Computed values

1. hcp K (P63/mmc): PBEsol electrical resistivity at 300 K 5.4 micro-ohm cm; vs experiment: K (Im-3m): resistivity = 6.15 μΩ cm (DC)
2. matlockite (PbFCl) (P4/nmm): LDA conduction-band effective mass 0.42 m_e
3. Cu1 Ru1 Ti2 (P4/mmm, #123): PBEsol a-axis lattice constant 3.058 Å, unit-cell edge length c 6.007 Å, crystal density 7.698 g/cc, average nearest-neighbor distance 2.631 Å
4. B2 N1 P1 (P3m1, #156), +2.4% axial strain in the [1-100] direction: PET-OMAD-S (machine-learned potential) volume per atom 8.8 Å³ per atom
5. B1 TiC, strained +2.25% in shear between [110] and [001]: MACE-MPA-0 (machine-learned potential) E_strained − E_unstrained 2.878 meV atom⁻¹, shear stress τ 4.029 GPa
6. ordered Hg0.5Zn0.5Te (P-4m2, #115): r²SCAN+SOC (remark: doubtful: it includes the strain energy of another functional's geometry) enthalpy of formation -0.37 eV/atom
7. layered LiRhO2 (R-3m, #166), under biaxial strain of -1% in the (0001) plane: PBEsol C33 169.2 GPa, C44 37.08 GPa, E_strained − E_unstrained 1.874 meV atom⁻¹, mean in-plane stress σ∥ (positive = tensile) -3.079 GPa, νH 0.332, longitudinal acoustic velocity (polycrystalline average) 5.677 km/s
8. Ga3 N1 P2 (P3m1, #156): LDA enthalpy of formation -0.30 eV/atom
9. cubic HgF2, at the lattice parameters of CdF2: HSE06@PBE theoretical electronic band gap 2.95 eV
10. Mg2 O3 Zn1 (I4/mmm, #139), under biaxial strain of +1.5% in the (001) plane: HSE06@PBE theoretical electronic band gap 4.28 eV
11. zinc-blende SiGe (F-43m), -0.5% biaxial strain in the (001) plane: r2SCAN hole effective mass mh* harmonically averaged over directions 0.160 m_e, E_strained − E_unstrained 0.555 meV atom⁻¹, mean in-plane stress σ∥ (positive = tensile) -0.834 GPa
12. B3 BeTe, +2% axial strain in the [111] direction: GW (G₀W₀@PBE) theoretical direct band gap 4.344 eV; vs experiment: unstrained BeTe (F-43m): smallest direct gap = 4.1 eV (298 K)
13. cubic SrF2 (Fm-3m, #225): r2SCAN conduction-band effective mass 0.52 m_e
14. InGa2AlAs4 (I-42m): PBE0@PBE theoretical direct band gap 1.816 eV
15. Ta1 Ti2 W1 (Fm-3m, #225): r2SCAN B0 175 GPa
16. Föppl-structure LiO: SCAN theoretical electronic band gap 2.71 eV; vs experiment: optical gap = 3.0 eV (powder, 295 K, UV/Vis diffuse reflectance)